According to DFT (PBEsol), Lu4As3P in Pm-3m, cubic (remark: without LO-TO splitting) has a highest phonon wavenumber at q = 0 (without LO–TO splitting) of 255 cm^-1.
According to CHGNet 0.3.0 (machine-learned potential), BaPd2P2 in P4/mmm (at 0.5 GPa) (remark: without LO-TO splitting) has a highest phonon wavenumber at q = 0 (without LO–TO splitting) of 284 cm^-1.
Experimentally, unstrained BN (hexagonal, AA' stacking, P63/mmc) has a highest zone-centre phonon of 1367 cm⁻¹ (infrared spectroscopy). According to rev-vdW-DF2, h-BN (ε_[11-20] = +1%, uniaxial) (remark: without LO-TO splitting) has a highest phonon wavenumber at q = 0 (without LO–TO splitting) of 1333 cm^-1.
According to GFN1-xTB (tight binding), ZrSi3CGe3 in R3m, rhombohedral (remark: doubtful: it relaxed to a cell whose proportions differ from the given one's by over 8%; without LO-TO splitting) has a highest phonon wavenumber at q = 0 (without LO–TO splitting) of 582 cm^-1.
At the PET-MAD-S 1.6 (machine-learned potential) level, YAlO3 in R-3c, rhombohedral (under 2.5 GPa pressure) (remark: without LO-TO splitting) shows a highest phonon wavenumber at q = 0 (without LO–TO splitting) of 789 cm^-1.
At the PET-OMat-S+D3(BJ) (machine-learned potential) level, YGaN2 in I41/amd, tetragonal (remark: without LO-TO splitting) shows a highest phonon wavenumber at q = 0 (without LO–TO splitting) of 614 cm^-1.
At the MACE-MPA-0 (machine-learned potential) level, InGaAs2 in R3m, rhombohedral (fixed InGaP2 cell) (remark: without LO-TO splitting) shows a highest phonon wavenumber at q = 0 (without LO–TO splitting) of 279 cm^-1.
At the MACE-MPA-0+D3(BJ) (machine-learned potential) level, YSc2N3 in P-3m1, trigonal ((0001) biaxial strain, ε = -2.4%) (remark: without LO-TO splitting) shows a highest phonon wavenumber at q = 0 (without LO–TO splitting) of 671 cm^-1.
At the PBE+D3(BJ) level, SnPtS4 in C2/m, monoclinic (remark: without LO-TO splitting) shows a highest phonon wavenumber at q = 0 (without LO–TO splitting) of 330 cm^-1.
When unstrained NaHF2 (R-3m) is measured, the highest zone-centre phonon is 1500 cm⁻¹ (A2u, HF2 asymmetric stretch, broad band, vibrational and neutron spectroscopy). At the DFT (PBEsol) level, NaHF2 in R-3m, rhombohedral (ε_[0001] = -1.2%, uniaxial) (remark: without LO-TO splitting) shows a highest phonon wavenumber at q = 0 (without LO–TO splitting) of 1862 cm^-1.
At the DFT (PBEsol) level, PtInAl in F-43m, cubic ((001) in-plane biaxial strain of +3.6%, no out-of-plane cell relaxation) (remark: without LO-TO splitting) shows a highest phonon wavenumber at q = 0 (without LO–TO splitting) of 203 cm^-1.
According to DFT (PBEsol), Ga4P3As in Amm2, orthorhombic (ε_[100] = +2.25%, uniaxial) (remark: without LO-TO splitting) has a highest phonon wavenumber at q = 0 (without LO–TO splitting) of 354 cm^-1.
At the DFT (PBEsol) level, MnFeNi2 in P4/mmm (remark: not the ground state; without LO-TO splitting) shows a highest phonon wavenumber at q = 0 (without LO–TO splitting) of 311 cm^-1.
At the PET-OMAD-S (machine-learned potential) level, InGaSb2 in P3m1, trigonal (remark: without LO-TO splitting) shows a highest phonon wavenumber at q = 0 (without LO–TO splitting) of 208 cm^-1.
At the DFT (LDA) level, ZrCoP in F-43m, cubic (remark: without LO-TO splitting) shows a highest phonon wavenumber at q = 0 (without LO–TO splitting) of 311 cm^-1.
At the PET-OMat-S (machine-learned potential) level, TaTiSi2 in Cmmm, orthorhombic ((001) biaxial strain, ε = -3%) (remark: without LO-TO splitting) shows a highest phonon wavenumber at q = 0 (without LO–TO splitting) of 379 cm^-1.
At the PET-OMat-S (machine-learned potential) level, LaHg2 in P6/mmm, hexagonal ((0001) biaxial strain, ε = -3%) (remark: without LO-TO splitting) shows a highest phonon wavenumber at q = 0 (without LO–TO splitting) of 126 cm^-1.
At the PET-OMat-S (machine-learned potential) level, Y2MoN2O2 in P-6m2, hexagonal (remark: without LO-TO splitting) shows a highest phonon wavenumber at q = 0 (without LO–TO splitting) of 605 cm^-1.
When unstrained InAs (F-43m) is measured, the highest zone-centre phonon is 214.8 cm⁻¹. At the DFT (PBE) level, zinc-blende InAs ((110) in-plane biaxial strain of +2.25%, no out-of-plane cell relaxation) (remark: without LO-TO splitting) shows a highest phonon wavenumber at q = 0 (without LO–TO splitting) of 191 cm^-1.
According to DFT (PBE), Mg2AsH in P4/mmm (remark: without LO-TO splitting) has a highest phonon wavenumber at q = 0 (without LO–TO splitting) of 826 cm^-1.
In the lab, MoS2 (P63/mmc) shows a highest zone-centre phonon of 470 cm⁻¹ (300 K, infrared reflectivity). According to PBE+D3(BJ), 3R-MoS2 in R3m, rhombohedral (remark: without LO-TO splitting) has a highest phonon wavenumber at q = 0 (without LO–TO splitting) of 463 cm^-1.
At the DFT (PBE) level, NbRe in Cmmm, orthorhombic (remark: without LO-TO splitting) shows a highest phonon wavenumber at q = 0 (without LO–TO splitting) of 234 cm^-1.
In experiments on unstrained CeO2 (cubic fluorite, Fm-3m), the highest zone-centre phonon is 462 cm⁻¹ (powder, Raman spectroscopy). According to DFT (PBEsol), cubic CeO2 ((111) biaxial strain, ε = +0.5%) (remark: without LO-TO splitting) has a highest phonon wavenumber at q = 0 (without LO–TO splitting) of 432 cm^-1.
According to PET-OMAD-S (machine-learned potential), Ag3Cu3NAs in Pmmm, orthorhombic (remark: without LO-TO splitting) has a highest phonon wavenumber at q = 0 (without LO–TO splitting) of 866 cm^-1.
In the lab, unstrained C (diamond, Fd-3m) shows a highest zone-centre phonon of 1332 cm⁻¹ (single crystal, T2g, Raman). According to rev-vdW-DF2, C in R-3m (-1% biaxial strain in the (0001) plane) (remark: without LO-TO splitting) has a highest phonon wavenumber at q = 0 (without LO–TO splitting) of 1621 cm^-1.
At the EAM (force field) level, CoNiAl2 in P4/mmm, tetragonal ((100) biaxial strain, ε = -1.2%) (remark: without LO-TO splitting) shows a highest phonon wavenumber at q = 0 (without LO–TO splitting) of 376 cm^-1.
At the PET-MAD-S 1.6 (machine-learned potential) level, PbSnPBi in R3m (remark: doubtful: it relaxed to a cell whose proportions differ from the given one's by over 8%; without LO-TO splitting) shows a highest phonon wavenumber at q = 0 (without LO–TO splitting) of 229 cm^-1.
As measured, Si (diamond, Fd-3m) has a highest zone-centre phonon of 520.2 cm⁻¹ (single crystal, 298 K, Raman scattering). According to DFT (PBEsol), Si in P63/mmc, hexagonal (remark: without LO-TO splitting) has a highest phonon wavenumber at q = 0 (without LO–TO splitting) of 268 cm^-1.
As measured, GaN (F-43m) has a highest zone-centre phonon of 552 cm⁻¹. According to rev-vdW-DF2, zinc-blende GaN (remark: without LO-TO splitting) has a highest phonon wavenumber at q = 0 (without LO–TO splitting) of 528 cm^-1.
At the DFT (PBEsol) level, GeSi7 in Cm, monoclinic (under 2 GPa pressure) (remark: without LO-TO splitting) shows a highest phonon wavenumber at q = 0 (without LO–TO splitting) of 512 cm^-1.
According to PET-OMat-S+D3(BJ) (machine-learned potential), Pd3Nb2Te8 in Pbam, orthorhombic (remark: without LO-TO splitting) has a highest phonon wavenumber at q = 0 (without LO–TO splitting) of 248 cm^-1.
At the AM05 level, InAlO3 in R3m, rhombohedral (remark: without LO-TO splitting) shows a highest phonon wavenumber at q = 0 (without LO–TO splitting) of 649 cm^-1.